Simulation summary

Q: What does r2SCAN give for CaCu2Zn3 (P6/mmm)?
A: The solar absorptivity of a planar surface is 22 %, the −ε′/ε″ (800 nm) is 2.33, the 800 nm reflectivity is 86 %, the T_vis (daylight, 10 nm thick film) is 46 %, the reflectance difference between polarizations at 800 nm is 12 points and the second-highest principal plasma energy divided by the highest is 0.74.

Q: What does r2SCAN give for Cs3LuSc2O6 (Pna21)?
A: The net spin moment is 0.00 μB per atom.

Task: estimate the PBEsol result for Pd2B (I41/amd).
Answer: heat of formation -0.14 eV/atom

Task: estimate the linear response in PBEsol result for iridium ditelluride (P-3m1).
Answer: electron-phonon coupling strength 0.77

Task: estimate the r2SCAN result for RbTaB2O6 (Cm).
Answer: maximum electromechanical coupling coefficient k_t² 28.9 %, maximum longitudinal piezoelectric coefficient d33 37.1 pC/N, maximum longitudinal piezoelectric stress coefficient 3.61 C m⁻², max. clamped-film piezoelectric constant e31,f 2.47 C m⁻², highest longitudinal piezoelectric g constant 117.8 mV m/N and largest ratio of the squared effective piezoelectric coefficient e31,f to the absolute permittivity 20.7 GPa

In the lab, MnSb2O6 (P-31m) shows a volume of 12.16 Å³/atom (298 K, diffraction).
Task: estimate the r²SCAN+U result for rosiaite-type manganese antimonate.
Answer: mean atomic volume 12.2 Å^3/atom

Task: estimate the r2SCAN result for hexagonal antiperovskite Ba3SbN.
Answer: mean atomic volume 33.3 Å^3/atom

Measurements on CuBr (zinc blende, F-43m) find an electron mass of 0.21 m_e.
Q: What does r2SCAN give for copper(I) bromide-IV?
A: The effective mass of electrons is 0.26 m₀.